Computed values

MgTa₂Sn (P4/mmm, No. 123) by DFT (r2SCAN) => basal-plane ρλ 20.47 10⁻¹⁶ Ω m², c-axis resistivity scaling figure of merit (ρ0λ) 12.75 10⁻¹⁶ Ω m²
CaPb₃Ga₄O₁₀ (P1, No. 1) by DFT (PBEsol) => unit cell dimension a 5.585 Å, length of lattice vector b 5.739 Å, lattice parameter c 8.393 Å, volumetric mass density 7.680 g/cc, mean nearest-neighbor separation 2.020 Å
Pb₄ZnS₄Se (R3m, No. 160) by DFT (r2SCAN) => heat of formation -0.64 eV/atom
MnP-type WP (Pnma) by DFT (r2SCAN) => volume per atom 14.5 Å³ per atom; vs experiment: volume 14.39 Å³/atom (diffraction)
NaInSe₂ (P3̄m1, No. 164) by DFT (r2SCAN) => min. optical phonon freq. at Γ (imag. as negative) 99.74 cm⁻¹, ε∞ (isotropic average) 6.533, mean long-wavelength refractive index 2.556
Sr₄ZnIn (P4/mmm, No. 123), +2.4% uniaxial strain along [001] by SevenNet-0 (machine-learned potential) => min. optical phonon freq. at Γ (imag. as negative) 30.79 cm⁻¹
NbSO (Pm, No. 6) by r²SCAN+D3(BJ) => volumetric mass density 4.671 g/cc, mean nearest-neighbor separation 2.178 Å, unit cell dimension a 5.289 Å, length of lattice vector b 3.178 Å, lattice parameter c 5.963 Å, conventional-cell β 90.67 °
Ag₂Cu₂TiTe₄ (I4̄2m, No. 121), +1.5% biaxial strain in the (001) plane by DFT (PBEsol) => min. optical phonon freq. at Γ (imag. as negative) 47.55 cm⁻¹
Ca₂CdH₆ (Fm3̄m, No. 225) by GW (G₀W₀@r²SCAN) => computed energy gap 2.10 eV
GaAl₃P₂As₂ (R3m, No. 160), on the lattice of GaAl3P2Sb2 by r²SCAN+SOC => computed minimum direct energy gap 1.147 eV
Sn4S2Se5Te (P3m1) by HISS+SOC => computed energy gap 0.00 eV
SrMg₂TeO₆ (R3̄, No. 148) by QSGW => computed energy gap 6.96 eV
Cu3Au-type MnNi₃, +2% uniaxial strain along [110] by hybrid DFT (HSE06) => volume per atom 11.7 Å³ per atom; vs experiment: unstrained MnNi3 (Pm-3m): volume 11.60 Å³/atom (diffraction)
zinc-blende InP by hybrid DFT (HSE06) => computed minimum direct energy gap 1.389 eV; vs experiment: band gap 1.41 eV
VB2 (R-3m) by r²SCAN-L => heat of formation -0.63 eV/atom; vs experiment: VB2 (P6/mmm): formation enthalpy -203.67 kJ/mol (298 K)
CuHg₂GaTeSe₂S (P1, No. 1) by vdW-DF-cx (remark: doubtful: it includes the strain energy of another functional's geometry) => heat of formation -0.25 eV/atom
Pd₅InP (P4/mmm, No. 123) by PBEsol+DMFT => computed energy gap 0.00 eV
WVRh₆ (P6̄m2, No. 187) by optB88-vdW => N(E) within ~0.2 eV of EF 0.689 states/eV per atom
SrMgHfPt₂ (F222, No. 22) by MACE-MPA-0 (machine-learned potential) => frequency of the highest optical mode at Γ in the computed cell 262.9 cm⁻¹
LaAlTe₂ (P1, No. 1) by DFT (PBEsol) => unit cell dimension a 4.369 Å, length of lattice vector b 4.398 Å, lattice parameter c 6.251 Å, volumetric mass density 6.211 g/cc, mean nearest-neighbor separation 2.863 Å, mean La–neighbor distance (9 nearest neighbors) 3.258 Å
Hf₂N₂Se (P6₃/mmc, No. 194) by r²SCAN+D3(BJ) => heat of formation -1.94 eV/atom
Sr₃W₂O₉ (R3̄m, No. 166) by PET-MAD-S 1.6+D3(BJ) (machine-learned potential) => min. optical phonon freq. at Γ (imag. as negative) -80.07 cm⁻¹
Ba₂SnBiO₆ (Fm3̄m, No. 225) by DFT (PBEsol) => polycrystalline Poisson's ratio ν (Hill average) 0.261, longitudinal wave speed cL in a polycrystal 5.550 km/s, polycrystalline transverse sound velocity 3.157 km/s, Debye characteristic temperature from elastic data 420.8 K
Nb₄Mo (I4/m, No. 87), -0.5% biaxial strain in the (001) plane by hybrid DFT (HSE06) => N(E) within ~0.2 eV of EF 0.983 states/eV per atom